DFT results

| Crystal | Symmetry | Functional | Remark | Result | lab value |
|---|---|---|---|---|---|
| walstromite (BaCa2Si3O9) | - | G0W0 with the Bethe-Salpeter equation (from r²SCAN) | - | calculated optical band gap (G0W0-BSE) 7.18 eV; G0W0-BSE energy of the first direct exciton 7.18 eV; calculated Eb of the optical-gap exciton 0.65 eV | - |
| Li4VO4F | No. 4 | G0W0 with the Bethe-Salpeter equation (from r²SCAN) | - | calculated optical band gap (G0W0-BSE) 4.25 eV; G0W0-BSE energy of the first direct exciton 4.26 eV; calculated Eb of the optical-gap exciton 3.01 eV | - |
| Sr12(O2)13 | No. 2 | G0W0 with the Bethe-Salpeter equation (from r²SCAN) | - | calculated optical band gap (G0W0-BSE) 0.65 eV; G0W0-BSE energy of the first direct exciton 0.65 eV; S1 exciton binding energy on the G₀W₀ band structure 2.67 eV | - |
| Cs2Se2 | No. 55 | G0W0 with the Bethe-Salpeter equation (from r²SCAN) | - | calculated optical band gap (G0W0-BSE) 2.17 eV; G0W0-BSE energy of the first direct exciton 2.24 eV; calculated Eb of the optical-gap exciton 1.03 eV | - |
| Na2ZrWN4 | I-4 | G0W0 with the Bethe-Salpeter equation (from r²SCAN) | estimated for the indirect exciton, with the direct one at 3.49 eV | calculated optical band gap (G0W0-BSE) 3.39 eV | - |
| CsNa2TaS4 | I-42m | G0W0 with the Bethe-Salpeter equation (from r²SCAN) | - | calculated optical band gap (G0W0-BSE) 3.34 eV; G0W0-BSE energy of the first direct exciton 3.34 eV; calculated Eb of the optical-gap exciton 1.23 eV | - |
| perovskite CsCaH3 | Pm-3m | G0W0 with the Bethe-Salpeter equation (from r²SCAN) | - | calculated optical band gap (G0W0-BSE) 5.29 eV; G0W0-BSE energy of the first direct exciton 5.29 eV; calculated Eb of the optical-gap exciton 0.61 eV | - |
| anhydrite (CaSO4) | - | G0W0 with the Bethe-Salpeter equation (from r²SCAN) | estimated for the indirect exciton, with the direct one at 9.01 eV | calculated optical band gap (G0W0-BSE) 8.49 eV | - |
| KTaCl6 | No. 15 | G0W0 with the Bethe-Salpeter equation (from r²SCAN) | - | calculated optical band gap (G0W0-BSE) 3.42 eV; G0W0-BSE energy of the first direct exciton 3.44 eV; calculated Eb of the optical-gap exciton 1.60 eV | - |
| Na3Sc2(BO3)3 | No. 167 | G0W0 with the Bethe-Salpeter equation (from r²SCAN) | - | calculated optical band gap (G0W0-BSE) 5.63 eV; G0W0-BSE energy of the first direct exciton 5.63 eV; calculated Eb of the optical-gap exciton 0.81 eV | - |
| LaTh2SiN5 | No. 140 | G0W0 with the Bethe-Salpeter equation (from r²SCAN) | - | calculated optical band gap (G0W0-BSE) 2.56 eV; G0W0-BSE energy of the first direct exciton 2.63 eV; calculated Eb of the optical-gap exciton 0.13 eV | - |
| Na2AlSi3O8(OH) | No. 2 | G0W0 with the Bethe-Salpeter equation (from r²SCAN) | - | calculated optical band gap (G0W0-BSE) 7.30 eV; G0W0-BSE energy of the first direct exciton 7.32 eV; calculated Eb of the optical-gap exciton 1.09 eV | - |
| H2SiO2 | No. 178 | G0W0 with the Bethe-Salpeter equation (from r²SCAN) | - | calculated optical band gap (G0W0-BSE) 9.26 eV; G0W0-BSE energy of the first direct exciton 9.26 eV; calculated Eb of the optical-gap exciton 1.84 eV | - |
| KScS2 | No. 166 | G0W0 with the Bethe-Salpeter equation (from r²SCAN) | estimated for the indirect exciton, with the direct one at 3.88 eV | calculated optical band gap (G0W0-BSE) 3.01 eV | - |
| ScHS2 | No. 36 | G0W0 with the Bethe-Salpeter equation (from r²SCAN) | estimated for the indirect exciton, with the direct one at 3.19 eV | calculated optical band gap (G0W0-BSE) 2.63 eV | - |
| Rb2KInH6 | No. 225 | G0W0 with the Bethe-Salpeter equation (from r²SCAN) | estimated for the indirect exciton, with the direct one at 3.80 eV | calculated optical band gap (G0W0-BSE) 3.48 eV | - |
| HeAlF3 | Pm-3m | G0W0 with the Bethe-Salpeter equation (from r²SCAN) | estimated for the indirect exciton, with the direct one at 13.60 eV | calculated optical band gap (G0W0-BSE) 12.72 eV | - |
| Si5As3H | No. 12 | G0W0 with the Wannier-Mott model (from r²SCAN) | with the binding by the Wannier-Mott model | calculated optical band gap (G0W0-BSE) 1.77 eV | - |
| TlI | No. 63 | G0W0 with the Wannier-Mott model (from r²SCAN) | with the binding by the Wannier-Mott model | calculated optical band gap (G0W0-BSE) 3.20 eV | band gap = 2.79 eV |
| Ba3Si2B6O16 | No. 2 | G0W0 with the Bethe-Salpeter equation (from r²SCAN) | - | calculated optical band gap (G0W0-BSE) 7.24 eV; G0W0-BSE energy of the first direct exciton 7.33 eV; calculated Eb of the optical-gap exciton 1.43 eV | - |
| BaSi2O5 | No. 31 | G0W0 with the Bethe-Salpeter equation (from r²SCAN) | estimated for the indirect exciton, with the direct one at 7.21 eV | calculated optical band gap (G0W0-BSE) 7.04 eV | - |
| cubic CsSnCl3 | No. 221 | G0W0 with the Wannier-Mott model (from r²SCAN) | with the binding by the Wannier-Mott model | calculated optical band gap (G0W0-BSE) 1.84 eV | optical gap = 2.83 eV (at room temperature, by diffuse reflectance, on a powder) |
| LiGaS2 | No. 33 | G0W0 with the Wannier-Mott model (from r²SCAN) | with the binding by the Wannier-Mott model | calculated optical band gap (G0W0-BSE) 4.75 eV | band gap = 4.15 eV |
| LiBaP | No. 187 | G0W0 with the Wannier-Mott model (from r²SCAN) | with the Wannier-Mott model standing in for that equation | calculated optical band gap (G0W0-BSE) 1.49 eV | - |